Calculated properties

PBE+D3(BJ) run on ordered W0.5Mo0.5Se2 in C2/m, -4.5% [010] uniaxial strain, lateral dimensions fixed finished: strain-induced change in total energy = 27.91 meV per atom, uniaxial stress (+ tensile, − compressive) = -10.57 GPa
DFT-HSE06 run on ordered Ge0.75Sn0.25 in P3m1 (remark: doubtful: the step to a band edge, which was taken from another method's bands, may not hold here) finished: theoretical bandgap = 0.00 eV
DFT-PBE run on K2GeBr6 in P4/mnc finished: heat of formation = -1.16 eV per atom
DFT-PBE run on HfSnZr2O6Se2 in Fmm2 finished: theoretical minimum direct band gap = 1.624 eV
DFT-PBE run on stannite SnHgCu2Se4 in I-42m (remark: doubtful: it includes the strain energy of another functional's geometry) finished: heat of formation = -0.27 eV per atom
DFT-r2SCAN run on CrWNbN3 in P3m1 (remark: not the ground state; doubtful: the cells may be in different spin or electronic states, so their differences needn't come from the stated change) finished: ρ_calc = 10.46 g/cc, average nearest-neighbor distance = 2.127 Å, cell length a = 2.865 Å, lattice constant c = 8.283 Å
DFT-r2SCAN run on rock salt hafnium nitride in Fm-3m finished: mean atomic volume = 11.5 Å³ per atom; vs experiment: volume = 11.53 Å³/atom (diffraction)
DFT-PBE run on Mg2STe in P3m1, +1.2% biaxial strain in the (11-20) plane finished: cell length a = 4.343 Å, lattice constant c = 7.103 Å, ρ_calc = 3.016 g/cc, average nearest-neighbor distance = 2.564 Å, minimum first-shell distance around Te = 2.746 Å, longest center-to-vertex distance in the Te coordination polyhedron = 2.840 Å
DFT-r2SCAN run on SnZrSr2O6 in I4/m (remark: doubtful: it includes the strain energy of another functional's geometry) finished: heat of formation = -3.09 eV per atom
DFT-PBEsol run on cubic ZrO2 in Fm-3m, at 4 GPa finished: mean atomic volume = 10.6 Å³ per atom; vs experiment: ZrO2 (Fm-3m) at ambient pressure: volume = 11.34 Å³/atom (diffraction)
PET-OMAD-S (machine-learned potential) run on TaK3O8 in I-42m, biaxial ε∥ = -1.5%, (001) plane finished: mean atomic volume = 14.7 Å³ per atom
DFT-PBEsol run on Hg4S3Te in P3m1 finished: wavenumber of the lowest-lying optical phonon at the Brillouin zone centre (negative if imaginary) = 14.52 cm^-1
DFT-PBEsol run on ordered Hf0.5Zr0.25Ti0.25O2 in P2/m, under uniaxial strain of +1.5% in the [001] direction finished: mean atomic volume = 12.0 Å³ per atom
DFT-PBE run on ordered Cd0.5Hg0.5Te in P3m1, P = 1 GPa (remark: without LO-TO splitting) finished: highest-frequency Γ mode without LO–TO splitting = 148 cm^-1
r2SCAN+D3(BJ) run on Hf2ZrTiSe8 in P-3m1, -2.4% biaxial strain in the (0001) plane finished: strain-induced change in total energy = 13.88 meV per atom, mean in-plane stress σ∥ (positive = tensile) = -3.772 GPa
DFT-PBE run on Sr in Im-3m finished: cell length a = 4.751 Å, ρ_calc = 2.713 g/cc, average nearest-neighbor distance = 4.115 Å; vs experiment: a = 4.87 Å (γ, cI2, above 605 °C), density = 2.52 g/cm³ (γ, bcc, high-temperature phase, actual measurement temperature unclear)
MACE-MPA-0 (machine-learned potential) run on chalcopyrite zinc tin antimonide, P = 1 GPa finished: mean atomic volume = 31.5 Å³ per atom
DFT-PBEsol run on ordered BiOCl0.5Br0.5, 2D form finished: EA = 4.72 eV
DFT-PBEsol run on Sr4HgCdGe2 in R-3m, -3% biaxial strain in the (11-20) plane finished: mean atomic volume = 27.5 Å³ per atom
DFT-PBE run on Zn5CdS5Se in P3m1, +2% equibiaxial strain in (11-20), other strain components zero finished: average nearest-neighbor distance = 2.413 Å, minimum first-shell distance around Se = 2.470 Å, longest center-to-vertex distance in the Se coordination polyhedron = 2.518 Å
DFT-PBEsol run on SiPd in I-4m2 finished: density of states N(E) averaged over approximately EF ± 0.2 eV = 0.532 states/eV per atom, mean Fermi speed = 6.877 10⁵ m/s
DFT-PBEsol run on VInLi4O6 in Cm, biaxial ε∥ = -0.5%, (001) plane finished: cell length a = 5.565 Å, length of lattice vector b = 9.885 Å, lattice constant c = 4.995 Å, ρ_calc = 3.499 g/cc, average nearest-neighbor distance = 1.805 Å, minimum first-shell distance around O = 1.696 Å
DFT-PBEsol run on Al4Ag in P-6m2 finished: cell length a = 2.886 Å, lattice constant c = 22.69 Å, ρ_calc = 4.379 g/cc, average nearest-neighbor distance = 2.809 Å, minimum first-shell distance around Ag = 2.778 Å, longest center-to-vertex distance in the Ag coordination polyhedron = 2.886 Å
DFT-PBE run on tellurium-I, biaxial ε∥ = +1.5%, (10-10) plane finished: lattice constant c = 6.046 Å, ρ_calc = 5.966 g/cc, average nearest-neighbor distance = 2.890 Å, minimum first-shell distance around Te = 2.890 Å, longest center-to-vertex distance in the Te coordination polyhedron = 2.900 Å, relative change in the (10-10) interplanar spacing = -1.673 %; vs experiment: unstrained Te (A8, P3121): a = 4.45, c = 5.88 Å, density = 6.23 g/cm³ (X-ray)
DFT-PBE run on ScInSi2O7 in C2, +3% uniaxial strain along [010] finished: theoretical minimum direct band gap = 3.331 eV
HSE06@PBE run on LaOBiS2, 2D form, biaxially strained in plane by +0.8% finished: theoretical minimum direct band gap = 1.329 eV
DFT (LDA) run on AlIn2AsSb2 in Imm2 (remark: doubtful: so small a gap may close between the k-points) finished: theoretical bandgap = 0.08 eV
DFT-PBEsol run on Sb6TeSe5 in P3m1, on the lattice of Bi6TeSe5 finished: theoretical bandgap = 0.00 eV
DFT (LDA) run on orthorhombic ZnSiN2 in Pna21 finished: mean atomic volume = 10.0 Å³ per atom
DFT-PBEsol run on ordered Ba0.5Sr0.5VO3 in P-6m2, magnetic ordering: ferromagnetic (remark: doubtful) finished: density of states N(E) averaged over approximately EF ± 0.2 eV = 0.456 states/eV per atom, degree of spin polarisation around EF = 74.46 %
PBE+D3(BJ) run on TiSSe in P3m1 finished: ρ_calc = 4.544 g/cc, average nearest-neighbor distance = 2.450 Å, cell length a = 3.417 Å, lattice constant c = 5.744 Å, average of the 6 shortest interatomic distances from the Ti site = 2.476 Å
DFT-PBEsol run on ordered Ta0.5Nb0.5Co2 in P-6m2, +2.4% equibiaxial strain in (0001), other strain components zero (remark: doubtful) finished: highest spin magnetic moment among all atomic sites = 1.154 μB